When rhombohedral CoNiO4 (space group R-3m, No. 166) (-1.5% strain applied along the [11-20] axis) is calculated with PBE+D3(BJ), the net magnetization is 0.16 μ_B/atom.
When Fe2SeTe (space group Pmmn) (-2.4% uniaxial strain along [001]) is calculated with GGA-PBE, the DOS within ~0.2 eV of E_F is 0.967 states/eV per atom, the electron spin polarization in an energy window around E_F is -17.01 % and the largest on-site spin moment is 1.500 Bohr magnetons.
We ran GGA-PBEsol on fcc Fe (space group Fm-3m) (remark: not the ground state) and found that its DOS within ~0.2 eV of E_F is 1.637 states/eV per atom, its avg. Fermi velocity v_F is 3.778 10⁵ m/s, its electron spin polarization in an energy window around E_F is -8.26 % and its largest on-site spin moment is 0.415 Bohr magnetons. Experiment gives it an ordered moment of 0.7 μB (γ, for Fe, neutron diffraction).
We ran PBE+rVV10L on PbSi4CGe4 (space group R3m) (at 2 GPa) and found that its DOS within ~0.2 eV of E_F is 0.239 states/eV per atom.
We ran GGA-PBE on YAl2GaN4 (space group Cmmm) (+3% biaxial strain in the (010) plane) and found that its cell length a is 6.378 Å, its unit-cell parameter b is 8.408 Å, its cell length c is 3.233 Å, its density ρ is 5.145 g/cm^3, its mean NN distance is 2.070 Å and its minimum first-shell distance around N is 1.973 Å.
We ran GGA-PBE on tetragonal VMoCo2Si2 (space group P-4m2, No. 115) (P = 6 GPa) and found that its cell length a is 3.839 Å, its cell length c is 5.436 Å, its density ρ is 6.653 g/cm^3, its mean NN distance is 2.347 Å, its minimum first-shell distance around V is 2.339 Å and its distance from vanadium to the furthest atom in its first coordination sphere is 2.339 Å.
We ran r2SCAN meta-GGA on orthorhombic Pb3Si5 (space group Pmm2, No. 25) (+2% biaxial (001) strain at constant perpendicular cell length) and found that its DOS within ~0.2 eV of E_F is 0.197 states/eV per atom, its strain energy E_s is 7.902 meV per atom and its average in-plane normal stress (+ tensile, − compressive) is 2.280 GPa.
When monoclinic Cd5ZnSe6 (space group C2/m, No. 12) is calculated with GGA-PBE, the volume is 23.8 Å³/atom.
We ran GGA-PBEsol on fluorite-type tin dioxide and found that its DOS within ~0.2 eV of E_F is 0.010 states/eV per atom.
When tetragonal TiNbO4 (space group I-4m2, No. 119) (+4.5% strain applied along the [001] axis) is calculated with AM05, the DOS within ~0.2 eV of E_F is 0.627 states/eV per atom, the electron spin polarization in an energy window around E_F is 67.54 % and the largest on-site spin moment is 0.435 Bohr magnetons.
When Ba3CoRuO6 (space group C2/c) is calculated with r2SCAN meta-GGA, the net magnetization is 0.46 μ_B/atom.
When B2 WMo (space group Pm-3m) (+0.75% biaxial strain in the (001) plane) is calculated with PET-MAD-S 1.6 (machine-learned potential), the strain energy E_s is 1.952 meV per atom and the average in-plane normal stress (+ tensile, − compressive) is 2.661 GPa.
When monoclinic BiSbSeTe2 (space group Cm, No. 8) (-2% biaxial strain parallel to (001)) is calculated with optB88-vdW (remark: doubtful: the gap is so narrow that the bands may be crossed or inverted), the calculated energy band gap is 0.11 eV.
We ran optB88-vdW on GaAl6As6Sb (space group R3m) and found that its formation enthalpy is -0.53 eV atom⁻¹.
We ran DFT-LDA on Ge2Pb3C3Sn2 (space group R3m) and found that its DOS within ~0.2 eV of E_F is 0.214 states/eV per atom.
We ran SevenNet-0 (machine-learned potential) on tetragonal NiAgIr2 (space group P4mm, No. 99) and found that its B_0 is 188 GPa.
We ran GLLB-SC on layered perovskite strontium orthotitanate and found that its calculated energy band gap is 4.12 eV. Experimentally, Sr2TiO4 (I4/mmm) has a band gap of 3.33 eV (Ruddlesden-Popper n=1 layered perovskite, tetragonal, powder, UV-Vis diffuse reflectance).
When tetragonal Cs2Ge2Cl3I3 (space group P-4m2, No. 115) is calculated with PET-OMAD-S (machine-learned potential) (remark: without LO-TO splitting), the highest Γ-point phonon frequency is 168 1/cm.
We ran r2SCAN meta-GGA on LaAgO2 (space group P-6m2) (-3% biaxial strain in the (0001) plane) (remark: doubtful: it includes the strain energy of another functional's geometry) and found that its strain energy E_s is 10.14 meV per atom.
We ran LAK on orthorhombic Pb2Si (space group Imm2, No. 44) and found that its volume is 36.3 Å³/atom.
When an isolated sheet of Ti4SeS7 (+1.5% uniaxial strain along the shortest lattice vector) is calculated with MACE-MPA-0 (machine-learned potential), the strain energy E_s is 1.902 meV per atom and the in-plane uniaxial stress (+ tensile, − compressive) is 1.175 N/m.
When rhombohedral MgHgS2 (space group R3m, No. 160) is calculated with DFT-LDA, the electron band mass is 0.10 m0.
When CdZnS2 (space group Pm) (+0.75% biaxial strain in the (001) plane) is calculated with Stillinger-Weber (force field), the volume is 22.5 Å³/atom.
We ran DFT-LDA on Zr2HF (space group P-4m2) (at 6 GPa) and found that its DOS within ~0.2 eV of E_F is 0.388 states/eV per atom and its avg. Fermi velocity v_F is 3.639 10⁵ m/s.